DFT results

FeTe in Cmme by r2SCAN+rVV10 -> exfoliation energy normalised by in-plane area 21.0 meV/Å², non-dispersion part of the exfoliation energy 5.45 meV/Å²
Sb2TeSe2 in R3m by r2SCAN+rVV10 -> atomic volume 29.0 Å³ per atom; vs experimental value: volume = 28.79 Å³/atom (diffraction)
Ti6BaO13 in P-1, (21-1)-oriented surface by DFT (r2SCAN) -> surface energy per unit area 0.87 J/m^2
NiHf3O in Cmcm by DFT (r2SCAN) -> atomic volume 15.4 Å³ per atom
CdSb2 in I4122 by r2SCAN+rVV10 -> net magnetization 0.00 μB/atom
Ga2InAs3 in Cc by r2SCAN+rVV10 -> net magnetization 0.00 μB/atom
TlLa(CO3)2 in C2/c by r2SCAN+rVV10 -> formation energy -2.11 eV/atom
TcHg7Cs8H8F48 in Cm by DFT (r2SCAN) -> formation energy -1.81 eV/atom